optB88-vdW predicts that FeV2O4 in Fd-3m has a V/N of 10.5 Å^3/atom. Experiment gives it a volume of 10.79 Å³/atom (diffraction).
LAK predicts that orthorhombic Fe7C3 in Pnma has a V/N of 9.7 Å^3/atom. Measurements on Fe7C3 (Pnma) find a volume of 9.31 Å³/atom (diffraction).
DFT (PBEsol) predicts that rock-salt CaSe has a V/N of 25.2 Å^3/atom.
r2SCAN meta-GGA gives SmPd2Al3 in P6/mmm a V/N of 17.8 Å^3/atom. As measured, it has a volume of 17.76 Å³/atom (diffraction).
revTPSS gives cubic TlMnCl3 a V/N of 24.9 Å^3/atom.
PBE+D3 predicts that δ-CsSnI3 has a V/N of 43.5 Å^3/atom. When it is measured, the volume is 43.59 Å³/atom (300 K, diffraction).
revPBE gives LaAu2Ge2 in I4/mmm a V/N of 21.9 Å^3/atom.
rev-vdW-DF2 predicts that LuNi2B2C in I4/mmm has a V/N of 10.5 Å^3/atom.
DFT (PBE) predicts that tetragonal Mn2B in I4/mcm has a V/N of 8.9 Å^3/atom. In the lab, it shows a volume of 9.29 Å³/atom (diffraction).
HSE06 hybrid DFT predicts that A15 Mo3Ga has a V/N of 14.8 Å^3/atom. Measurements on Mo3Ga (Pm-3n) find a volume of 15.05 Å³/atom (35 K, diffraction).
DFT (PBEsol) predicts that corundum-type Mg4Nb2O9 has a V/N of 10.8 Å^3/atom. Experiment gives it a volume of 10.79 Å³/atom (diffraction).
r2SCAN0 gives orthorhombic perovskite NdGaO3 a V/N of 11.3 Å^3/atom. When NdGaO3 (Pnma) is measured, the volume is 11.44 Å³/atom (diffraction).
BEEF-vdW gives Nb2C in Pnma a V/N of 14.1 Å^3/atom.
PET-MAD (a learned potential that was trained on r2SCAN), at its own relaxed structure and not DFT's predicts that FeSi-type OsSi in P2_13 has a V/N of 13.4 Å^3/atom. In the lab, OsSi (P213) shows a volume of 13.22 Å³/atom (diffraction).
PBE+D3 gives LaCuOS in P4/nmm a V/N of 16.4 Å^3/atom. In the lab, LaCuOS (P4/nmm) shows a volume of 17.00 Å³/atom (diffraction).
r2SCAN, at 300 K with vibrations predicts that W5B21 in P6_3/m has a V/N of 8.6 Å^3/atom.
HSE06+D3 gives Al2SiO4(OH)2 in Pnma a V/N of 7.9 Å^3/atom.
DFT (PBE) gives AlH3 in R-3c a V/N of 8.6 Å^3/atom. In experiments on AlH3 (Pnnm), the volume is 9.52 Å³/atom (293 K, diffraction).
B3LYP predicts that antifluorite Mg2Sn in Fm-3m has a V/N of 26.2 Å^3/atom. Experiment gives it a volume of 25.73 Å³/atom (diffraction).
MS2 predicts that HfRh3 in Pm-3m has a V/N of 14.8 Å^3/atom. In the lab, HfRh3 (Pm-3m) shows a volume of 14.96 Å³/atom (diffraction).
HSE06 hybrid DFT predicts that orthorhombic AgNbO3 in Pbcm has a V/N of 12.3 Å^3/atom. Experiment gives it a volume of 12.15 Å³/atom (292 K, diffraction).
B3LYP gives BaV2O5(SeO3) in Pnma a V/N of 15.1 Å^3/atom. Experimentally, it has a volume of 14.02 Å³/atom (296 K, diffraction).
DFT (PBE) gives Sr2SnS3F2 in Pnma a V/N of 21.6 Å^3/atom. As measured, it has a volume of 20.79 Å³/atom (diffraction).
r2SCAN meta-GGA gives LaAl in Cmcm a V/N of 26.6 Å^3/atom.
RPBE gives Ag3CuS2 in I41/amd a V/N of 21.4 Å^3/atom. Experimentally, Ag3CuS2 (I41/amd) has a volume of 18.41 Å³/atom (diffraction).
r2SCAN0 predicts that 1T-TiTe2 in P-3m1 has a V/N of 29.1 Å^3/atom. In the lab, it shows a volume of 26.76 Å³/atom (diffraction).
HSE06 hybrid DFT predicts that Re2Al in I4/mmm has a V/N of 14.1 Å^3/atom.
rVV10 gives hcp Gd a V/N of 32.5 Å^3/atom. Measurements on it find a volume of 33.10 Å³/atom (diffraction).
vdW-DF2 gives AlTi4N3 MAX phase a V/N of 11.9 Å^3/atom. Measurements on it find a volume of 11.33 Å³/atom (diffraction).
vdW-DF3-opt2 gives trigonal Li2ZrF6 a V/N of 11.1 Å^3/atom. Measurements on it find a volume of 11.09 Å³/atom (diffraction).
r2SCANh gives B4C in Cm a V/N of 7.2 Å^3/atom.
RPBE predicts that Ba2BiInSe5 in Cmc21 has a V/N of 33.1 Å^3/atom. Experimentally, Ba2BiInSe5 (Cmc21) has a volume of 30.29 Å³/atom (293 K, diffraction).